Crystal, Space group, Case, Functional, Remark, Calculated Eg^dir [eV], expt.
ordered Mo0.5W0.5S2, "P-6m2, #187", "ε_biax = +1% in the (0001) plane, all other strains zero", PBEsol, -, 1.441, "unstrained Mo0.5W0.5S2 (alloy, 2H, P63/mmc): smallest direct gap = 1.94 eV (80 K, reflectance spectroscopy)"
ZrSnGeSi3N8, "R3m, #160", uniaxial [0001] strain of -1.2%, PBE0@PBE, -, 2.982, -
CdGa2O4, R3m, +4.5% shear strain between [1-100] and [0001], HSE06@PBE, -, 3.117, "unstrained CdGa2O4 (Fd-3m): band gap = 3.5 eV (powder, diffuse reflectance)"
SbNbC2, -, "two-dimensional crystal, uniaxial strain of +2.4% in the sheet plane, transverse to the shortest primitive vector, no Poisson relaxation", PBEsol, -, 1.631, -
Ca2HfSnO6, "Amm2, #38", -, WC, -, 3.252, -
1T-SnSe2, P-3m1, "+2% biaxial strain in the (0001) plane, other dimensions held", GW (G₀W₀@LDA), -, 0.809, "unstrained SnSe2 (CdI2 type, P-3m1): smallest direct gap = 1.97 eV (single crystal, 77 K, allowed direct transitions, optical absorption edge)"
GaBP2, "P3m1, #156", uniaxial [0001] strain of -1%, HSE06@PBE, -, 1.700, -
HfSnO4, "P-4m2, #115", -, GW (G₀W₀@PBE), -, 3.346, -
SrMg2Bi2, "P-3m1, #164", -, PW91, -, 0.515, -
Ca2SbPO6, "Fm-3m, #225", at 8 GPa, GLLB-SC, -, 4.259, -
α-lithium metaborate, -, (001) plane strained biaxially by -1%, r²SCAN, -, 6.217, unstrained LiBO2 (P21/c): optical gap = 7.56 eV (vacuum-UV transmission cutoff)
HfSnS2Se2, P3m1, at 1 GPa, GW (G₀W₀@PBE), -, 1.979, -
ordered WS1.75Te0.25, "Cm, #8", uniaxial [100] strain of -0.8%, HSE06@PBE, -, 1.910, -
Y2NBr3, "Ibam, #72", -, PBE0@PBE, -, 5.006, -
AlB3N2P2, "R3m, #160", at 3 GPa, GFN1-xTB (tight binding), -, 0.206, -
Li2BeSiO4, Pc, +1.5% uniaxial strain along [010], HSE06@PBE, -, 8.136, -
ScLuAl2O6, "P21/c, #14", -, HSE03, -, 4.498, -
Pb2Sn2I7Br, -, "sheet, +1% biaxial strain in its plane", HSE06, -, 3.201, -
silicon dioxide, "P6222, #180", -, HSE06@PBE, -, 7.729, "SiO2 (P42/mnm): optical gap = 8.75 eV (single crystal, 290 K, optical absorption threshold)"
OsRuAs4, "P2/m, #10", uniaxial [001] strain of +1.5%, HSE06, "doubtful: the step to a band edge, which was taken from another method's bands, may not hold here", 1.574, -
CdSn2O5, "Cmcm, #63", (001) plane strained biaxially by -3%, PBE0, -, 3.041, -
ordered Mg0.5Cd0.5Te, "P3m1, #156", -, LDA+SOC, -, 0.707, -
MgCdSn2O6, "R3, #146", -, HSE06@PBE, -, 3.196, -
ordered Cd0.25Mg0.75Te, "Cm, #8", -, PBE0@PBE, -, 3.292, "Cd0.25Mg0.75Te (alloy, F-43m): band gap = 2.8 eV (film)"